With WC, we obtain for Pd<sub>8</sub>Mn (space group I4/mmm) a V/N of 14.5 A^3/atom.

Calculations on wurtzite GeC (-0.75% (0001) biaxial strain) with GFN1-xTB (tight binding) yield a V/N of 12.3 A^3/atom.

With DFT-PBEsol, we obtain for Si<sub>8</sub>C<sub>2</sub>SnGe<sub>5</sub> (space group Fmm2) a V/N of 18.7 A^3/atom.

Calculations on PtAs (space group P6<sub>3</sub>/mmc) with AM05 yield a V/N of 17.5 A^3/atom.

With hybrid DFT (HSE06), we obtain for Ru<sub>5</sub>Pt<sub>4</sub> (space group I4/mmm) (+2% strain applied along the [110] axis) a V/N of 14.1 A^3/atom.

Calculations on WC-type RuB with SCAN yield a V/N of 10.0 A^3/atom.

With hybrid DFT (HSE06), we obtain for Li<sub>2</sub>CrBr<sub>4</sub> (space group C2/m) (-0.8% (010) biaxial strain) a V/N of 23.9 A^3/atom.

With DFT (r2SCAN), we obtain for PdAg2Cu3Sn6 (space group P3m1) (+1% uniaxial strain along [0001]) a V/N of 20.4 A^3/atom.

Calculations on TaV<sub>7</sub> (space group I4/mmm) (under an applied pressure of 4 GPa) with hybrid DFT (HSE06) yield a V/N of 13.5 A^3/atom.

With DFT (r2SCAN), we obtain for PdAgCuO4 (space group Imma) (+0.5% biaxial strain in the (001) plane) a V/N of 11.9 A^3/atom.

Calculations on C<sub>10</sub>H<sub>12</sub>O<sub>8</sub> (space group P-1) (under an applied pressure of 4 GPa) with r2SCAN+D3(BJ) yield a V/N of 8.0 A^3/atom. Measurements on C10H12O8 (P-1) at ambient pressure find a volume of 9.93 Å³/atom (295 K, diffraction).

Calculations on HgGaBr4 (space group P-1) with r2SCAN+rVV10 yield a V/N of 30.8 A^3/atom.

With DFT (r2SCAN), we obtain for Hf<sub>3</sub>CoNi<sub>2</sub>Si<sub>3</sub> (space group P3m1) a V/N of 16.1 A^3/atom.

With DFT (r2SCAN), we obtain for post-perovskite MgGeO<sub>3</sub> (-2% (100) biaxial strain) a V/N of 8.8 A^3/atom. Measurements on unstrained MgGeO3 (C2/c) find a volume of 10.88 Å³/atom (293 K, diffraction).

With DFT-PBEsol, we obtain for Mn<sub>3</sub>P<sub>4</sub> (space group Immm) a V/N of 12.4 A^3/atom.

With PET-MAD-S 1.6+D3(BJ) (machine-learned potential), we obtain for C<sub>5</sub>N<sub>4</sub> (space group R3c) a V/N of 15.8 A^3/atom.

Calculations on BaLaKS<sub>3</sub> (space group Cmcm) with DFT-PBEsol (remark: doubtful: the cell's symmetry or starting geometry may have kept it from a lower structure) yield a V/N of 51.6 A^3/atom.

With mBEEF, we obtain for PuSb (space group Fm-3m) (+0.75% (001) biaxial strain) a V/N of 30.4 A^3/atom. Measurements on unstrained PuSb (Fm-3m) find a volume of 30.15 Å³/atom (diffraction).

Calculations on Ca<sub>2</sub>GaTe<sub>4</sub> (space group P2<sub>1</sub>/m) with DFT-PBEsol yield a V/N of 29.3 A^3/atom.

With DFT (r2SCAN), we obtain for Mg<sub>2</sub>GeSe<sub>4</sub> (space group Fd-3m) (+1.5% (001) biaxial strain) a V/N of 23.3 A^3/atom.

With DFT-PBEsol, we obtain for Y<sub>4</sub>Pt<sub>3</sub>Ga (space group Pmm2) (-1% (001) biaxial strain) a V/N of 21.6 A^3/atom.

Calculations on In2Ga3As2Bi3 (space group Imm2) with SevenNet-0 (machine-learned potential) yield a V/N of 31.7 A^3/atom.

With hybrid DFT (HSE06), we obtain for Mo<sub>5</sub>Rh<sub>3</sub>Ni<sub>2</sub> (space group Cm) (under an applied pressure of 10 GPa) a V/N of 13.3 A^3/atom.

With DFT-PBEsol, we obtain for Cs<sub>2</sub>CrClBr<sub>5</sub> (space group I4mm) a V/N of 31.5 A^3/atom.

With hybrid DFT (HSE06), we obtain for Zn<sub>4</sub>P<sub>6</sub>N<sub>12</sub>S (space group I-43m) a V/N of 11.9 A^3/atom.

With PET-MAD-S 1.6+D3(BJ) (machine-learned potential), we obtain for B<sub>2</sub>ClBr<sub>5</sub> (space group Pm) (under an applied pressure of 1 GPa) a V/N of 26.7 A^3/atom.

With DFT (LDA), we obtain for MgZrPd2 (space group Fm-3m) a V/N of 16.5 A^3/atom.

With WC, we obtain for PdTe (space group Fm-3m) (+1.5% (001) biaxial strain) a V/N of 21.4 A^3/atom. When unstrained PdTe (P63/mmc) is measured, the volume is 21.17 Å³/atom (diffraction).

Calculations on Mg<sub>2</sub>Sn<sub>2</sub>STe<sub>3</sub> (space group P4mm) with LAK yield a V/N of 29.9 A^3/atom.

With EAM (force field), we obtain for TaW8 (space group I4/mmm) a V/N of 16.0 A^3/atom.

With PET-OMat-S (machine-learned potential), we obtain for Ni<sub>3</sub>Sb<sub>4</sub> (space group C2/m) (under an applied pressure of 7.5 GPa) a V/N of 17.7 A^3/atom.

Calculations on Co<sub>5</sub>Ge (space group Cmmm) with DFT (LDA) yield a V/N of 10.4 A^3/atom.